Task: estimate the r²SCAN+rVV10 result for monoclinic AgAsS2 in C2/c, no. 15.
Answer: volume per atom 20.1 Å³ per atom
As measured, AgAsS2 (R-3) has a volume of 21.44 Å³/atom (diffraction).

Q: What does r²SCAN+rVV10 give for orthorhombic Rb2Se4W in Pnma, no. 62?
A: The volume per atom is 33.0 Å³ per atom.

Task: estimate the r2SCAN result for tetragonal AuBi4Rh in P4/mmm, no. 123.
Answer: volume per atom 26.8 Å³ per atom

Q: What does r²SCAN+rVV10 give for orthorhombic Rb2Te4Zn in Cmcm, no. 63?
A: The volume per atom is 35.8 Å³ per atom.

Task: estimate the r²SCAN+rVV10 result for BaRhH2 in Cmcm.
Answer: volume per atom 17.2 Å³ per atom

Q: What does HSE06 give for rhombohedral O6Pb2SbSc in R3, no. 146?
A: The volume per atom is 13.5 Å³ per atom.

Q: What does r²SCAN+rVV10 give for tetragonal Ga3Li2P5Zn2 in I-4m2, no. 119?
A: The volume per atom is 17.7 Å³ per atom.

Task: estimate the LDA result for triclinic C4Ca3N4Ru in P-1, no. 2.
Answer: volume per atom 14.2 Å³ per atom

Q: What does r2SCAN give for cubic O6Ra2SnTi in Fm-3m, no. 225?
A: The volume per atom is 13.9 Å³ per atom.

Q: What does r2SCAN give for Rb2RhH7 in Fmm2?
A: The volume per atom is 16.5 Å³ per atom.

Task: estimate the r²SCAN+U result for monoclinic F6Li3Mo in P2_1/c, no. 14.
Answer: volume per atom 10.5 Å³ per atom

Q: What does r2SCAN give for tetragonal BaF4Sn?
A: The volume per atom is 17.4 Å³ per atom.

Task: estimate the HSE06 result for CsBrO3 in R3m.
Answer: volume per atom 21.3 Å³ per atom

Q: What does r2SCAN give for BiPa2SbO8 in I-4m2?
A: The volume per atom is 13.4 Å³ per atom.

Task: estimate the r2SCAN result for tetragonal CuGe2Hf in P4/nmm, no. 129.
Answer: volume per atom 16.1 Å³ per atom

Task: estimate the r²SCANh result for BaMnZnP2 in I-4m2.
Answer: volume per atom 21.6 Å³ per atom